CsPb [I4₁/acd, no. 142], (100)-oriented surface / r2SCAN+rVV10 (remark: perhaps lowered by a distortion) / surface energy γ 0.26 J/m²
Ni₃Co₂O₆ [C2/m, no. 12] / r2SCAN+U / modulus of rigidity (G) 104 GPa / Young's modulus (Y) 263 GPa
Ga2S3 [Cmc21] / DD-r2SCANH with spin-orbit coupling / calculated band-gap energy 3.88 eV [lab value: Ga2S3 (monoclinic, Cc): band gap = 3.05 eV (single crystal, 300 K, thermoreflectance)]
Cs₃Mo₂O₈ [C2/c, no. 15] / r2SCAN+U / cell volume per atom 22.1 Å^3/atom